DFT results

Task: estimate the DFT-PBE result for CdZnS2 [P-4m2] (-4.5% uniaxial strain along [100], other dimensions held) (remark: without LO-TO splitting).
Answer: highest phonon wavenumber at q = 0 (without LO–TO splitting) 312 cm-1

Task: estimate the DFT-PBEsol result for alpha-CuInSe₂ ((001) plane strained biaxially by +3%).
Answer: lattice strain Δd/d_0 of the (001) planes -4.050 %

Task: estimate the PW91 result for anhydrite III (CaSO₄) [P6₂22, no. 180].
Answer: computed band gap E_g 5.91 eV

Task: estimate the WC result for Tl2SnCl6 [Fm-3m].
Answer: computed lowest direct band-gap energy E_dir 2.406 eV

Task: estimate the DFT-PBEsol result for GaIn [R-3m].
Answer: average DOS within approximately ±0.2 eV of the Fermi level 0.361 states/eV per atom and average band velocity magnitude at E_F 14.13 10⁵ m/s

Q: What does DFT (LDA) give for a sheet of ordered In₀.₃₇₅Ga₀.₆₂₅Se (+2% in-plane biaxial strain)?
A: The electron affinity is 4.52 eV.

When Li2CO3 (C2/c) is measured, the optical gap is 7.5 eV (roughly, between 7.1 and 7.6 eV by the onset's assumed shape, at 295 K, by reflection electron energy loss spectroscopy).
Q: What does DFT-HSE06 give for Li₂CO₃ [C2/c, no. 15]?
A: The computed lowest direct band-gap energy E_dir is 7.274 eV.

Task: estimate the DFT-PBEsol result for Zr3Nb2O10 [C2/m] (-2.4% uniaxial strain along [100], other dimensions held) (remark: doubtful: the average over energy may be far from the value at the Fermi level itself, and can even change the other way).
Answer: average DOS within approximately ±0.4 eV of the Fermi level 0.477 states/eV per atom

Task: estimate the GFN1-xTB (tight binding) result for ordered Ga₀.₂₅Al₀.₇₅As [Amm2, no. 38] ((100) plane strained biaxially by +1.2%).
Answer: cell volume per atom 22.6 Å^3/atom

Task: estimate the DFT-PBE result for CuGaTi2O6 [R3] (-0.8% uniaxial strain along [1-100]) (remark: doubtful).
Answer: average electron effective mass 2.73 mₑ

Task: estimate the DFT-PBEsol result for LuNbO4 [P-4m2] (remark: doubtful).
Answer: average electron effective mass 0.58 mₑ

Q: What does MACE-MPA-0 (machine-learned potential) give for VPt2Si3 [Pmc21]?
A: The lowest q = 0 optical phonon frequency ν_opt (minus sign if imaginary) is 49.45 cm-1.

Q: What does DFT-PBE give for Pb6SeTe5 [C2/m] (-1.2% biaxial strain in the (100) plane)?
A: The average electron effective mass is 0.13 mₑ.

Q: What does MACE-MPA-0 (machine-learned potential) give for NbVS₃Te [P3m1, no. 156] (remark: doubtful: it includes the strain energy of another functional's geometry)?
A: The formation energy is -0.79 eV/atom.

Task: estimate the vdW-DF2 result for a sheet of SnSSe.
Answer: ionization potential 6.55 eV

Q: What does DFT-PBEsol give for HfTa₅C₆ [C2/m, no. 12] (shear strain of +2.25% between the [010] and [001] directions)?
A: The average DOS within approximately ±0.4 eV of the Fermi level is 0.301 states/eV per atom.

Q: What does MACE-MPA-0 (machine-learned potential) give for TaCu [C2/m, no. 12]?
A: The cell volume per atom is 15.3 Å^3/atom.

Q: What does PBE+U give for NaCrSiO4 [P213]?
A: The formation energy is -2.52 eV/atom.

Q: What does DFT-PBE give for SiSn [Pmma] (-2% uniaxial strain along [010])?
A: The strain energy is 3.515 meV atom⁻¹ and the uniaxial stress (tension positive) is -1.974 GPa.

Q: What does DFT (LDA) give for a sheet of ordered W₀.₅Mo₀.₅S₂ (+1% in-plane biaxial strain)?
A: The strain energy is 3.034 meV atom⁻¹ and the avg. in-plane σ_2D (tension > 0) is 1.788 N/m.

Task: estimate the r2SCAN+SOC result for ZrI5 [Cmcm] (remark: doubtful: it includes the strain energy of another functional's geometry).
Answer: formation energy -0.85 eV/atom

Q: What does rev-vdW-DF2 give for TiPtS₂Se₂ [P3m1, no. 156]?
A: The theoretical density is 6.373 g/cm3, the ⟨d_NN⟩ is 2.464 angstrom, the a-axis length is 3.571 angstrom, the cell parameter along the c axis is 10.97 angstrom and the Ti-site bond length averaged over the 6 nearest neighbours is 2.516 angstrom.

Q: What does DFT-PBE give for AgInTe₂ [I4̄2d, no. 122]?
A: The lowest q = 0 optical phonon frequency ν_opt (minus sign if imaginary) is 31.44 cm-1.

Q: What does MEAM (force field) give for LiMg [P6̄m2, no. 187] ((101̄0) plane strained biaxially by +1.5%) (remark: doubtful)?
A: The lowest q = 0 optical phonon frequency ν_opt (minus sign if imaginary) is 50.07 cm-1.

Q: What does DFT-PBEsol give for Ti₂InC MAX phase (remark: doubtful: it includes the strain energy of another functional's geometry)?
A: The formation energy is -0.75 eV/atom.

Q: What does DFT-PBE give for willemite-II Si₃N₄ ((111) plane strained biaxially by -0.5%)?
A: The strain energy is 0.975 meV atom⁻¹ and the average in-plane stress (tensile positive) is -3.028 GPa.

Task: estimate the PET-OMat-S (machine-learned potential) result for YCo5 [P6/mmm] (+0.75% biaxial strain in the (0001) plane).
Answer: strain energy 0.991 meV atom⁻¹ and average in-plane stress (tensile positive) 1.514 GPa

Q: What does PET-OMat-S (machine-learned potential) give for In₅PAs₂Sb₂ [Cm, no. 8] ((010) plane strained biaxially by -2.4%)?
A: The strain energy is 10.38 meV atom⁻¹ and the average in-plane stress (tensile positive) is -2.215 GPa.

Q: What does MACE-MPA-0 (machine-learned potential) give for InGaTe₃ [R32, no. 155]?
A: The cell volume per atom is 30.6 Å^3/atom.

Task: estimate the DFT (LDA) result for Li₈GeO₆ [P6₃cm, no. 185] (ε = +4.5% along [11̄00], all other strain components zero).
Answer: average electron effective mass 0.62 mₑ

Q: What does DFT-PBEsol give for MnPtNi6 [P4/mmm] (-1% uniaxial strain along [110])?
A: The average DOS within approximately ±0.2 eV of the Fermi level is 1.579 states/eV per atom, the spin polarisation near the Fermi level is -30.17 %, the max. atomic spin moment m_s is 3.084 Bohr magnetons, the strain energy is 1.017 meV atom⁻¹ and the uniaxial stress (tension positive) is -2.930 GPa.

Task: estimate the DFT-PBEsol result for Ni2In-type Co₂Ge.
Answer: formation energy -0.17 eV/atom